Calculated properties

HSE predicts that Sr2Bi2Se5 (P-3m1) has a theoretical band gap of 1.20 eV.
GGA-PBEsol gives HfZr4N5 (I4/m) (-0.5% uniaxial strain along [001]) a theoretical band gap of 0.00 eV.
When unstrained NiCl2 (R-3m) is measured, the band gap is 4.7 eV (single crystal, 100 K, photoconductivity). HSE gives CdCl2-type NiCl2 (R-3m) (-2% biaxial strain in the (0001) plane) a theoretical band gap of 3.92 eV.
Experimentally, unstrained CsPbBr2Cl (phase not stated) has a band gap of 2.57 eV (polycrystal). GW (G₀W₀@PBE) gives tetragonal CsPbBr₂Cl (P4/mmm) (+2% (110) biaxial strain) a theoretical band gap of 2.37 eV.
Experiment gives Si0.5Ge0.5 (alloy, amorphous) an optical gap of 1.45 eV (film, hydrogenated a-Si,Ge:H, about 50 at.% Ge, glow discharge, Tauc plot). AM05 gives hexagonal SiGe (P-6m2) a theoretical band gap of 0.32 eV.
HSE06@PBE gives tetragonal MgAl₂HfO₆ (P4/mmm) a theoretical band gap of 3.83 eV.
GW (G₀W₀@PBE) predicts that trigonal GaAl₂P₃ (P3m1) (-1.6% (0001) biaxial strain) has a theoretical band gap of 2.06 eV.
r²SCAN predicts that tetragonal Co₃NiSi₈ (I4/mmm) (uniaxially strained by -0.75% along [110]) has a theoretical band gap of 0.00 eV.
HSE06+D3(BJ) predicts that trigonal Al₂GaP₂As (P3m1) has a theoretical band gap of 1.87 eV.
r2SCAN+rVV10 predicts that Si2C3 (R3m) (at 3 GPa) has a theoretical band gap of 0.00 eV.
HSE06@PBE gives GeSi2N4 (Cc) (-1.6% uniaxial strain along [010]) a theoretical band gap of 4.83 eV.
PBE0 gives monoclinic YSc₂N₃ (C2/m) a theoretical band gap of 1.60 eV.
GGA-PBEsol gives a sheet of SbVTe4 (+1.5% uniaxial strain in its plane, at right angles to a shortest lattice vector) a theoretical band gap of 0.00 eV.
r2SCAN+rVV10 predicts that orthorhombic W₃MoSe₈ (Pmm2) (+0.75% (010) biaxial strain) has a theoretical band gap of 0.89 eV.
PBE0 gives TiSi2O6 (C2) (-1.6% biaxial strain in the (001) plane) a theoretical band gap of 6.88 eV.
LDA predicts that tetragonal Ge₂SiN₄ (I-42d) (-0.75% (100) biaxial strain) has a theoretical band gap of 2.74 eV.
HSE gives orthorhombic SnSi₃O₈ (Immm) (-1.5% (010) biaxial strain) a theoretical band gap of 5.94 eV.
HSE predicts that monoclinic YSc₄GaN₆ (C2) (same cell size and shape as YSc₄InN₆) has a theoretical band gap of 1.63 eV.
GGA-PBE predicts that a 2D slab of ZnCdP₂S₆ (+1% in-plane biaxial strain) has a theoretical band gap of 1.93 eV.
PBE+D3(BJ) predicts that trigonal HfSnSe₄ (P-3m1) (-0.8% (0001) biaxial strain) has a theoretical band gap of 0.26 eV.
GGA-PBE predicts that trigonal InGaAlN₃ (P3m1) has a theoretical band gap of 0.78 eV.
LDA (VWN) predicts that Mo4S4Se3Te (P3m1) has a theoretical band gap of 0.00 eV.
RPBE+D3 gives Li3As (P63/mmc) (on the lattice of Li3Sb) a theoretical band gap of 0.89 eV.
Measurements on ZnTe (cubic, F-43m) find a band gap of 2.28 eV (300 K, direct). GLLB-SC predicts that hexagonal ZnTe (P6₃mc) (initial space group P63mc, form 2) has a theoretical band gap of 2.10 eV.
GGA-PBEsol gives tetragonal Al₂HfCN₂ (I4/mmm) a theoretical band gap of 0.00 eV.
LDA predicts that VNbMo2 (P2/m) (on the lattice of TaNbMo2) has a theoretical band gap of 0.00 eV.
r²SCAN gives trigonal GaAlN₂ (P3m1) a theoretical band gap of 3.42 eV.
In experiments on Mg0.5Zn0.5O (alloy), the band gap is 4.5 eV (film). LDA gives rhombohedral MgZnO₂ (R-3m) a theoretical band gap of 2.49 eV.
r²SCAN gives tetragonal Cd₄SeTe₃ (P4/mmm) a theoretical band gap of 0.00 eV.
When AuGa2 (CaF2 type, Fm-3m) is measured, the band gap is 0 eV (a metal, no gap). PBE+SOC predicts that AuGa2 (P-3m1) has a theoretical band gap of 0.00 eV.
In experiments on In2Se3 (R-3m), the band gap is 1.42 eV (β, single crystal, extrapolated to 0 K, assuming intrinsic conduction, electrical conductivity). PBE+D4 predicts that 3R β-In₂Se₃ has a theoretical band gap of 0.00 eV.
GGA-PBE predicts that rhombohedral Al₂AsSb (R3m) (+1.6% (10-10) biaxial strain) has a theoretical band gap of 0.17 eV.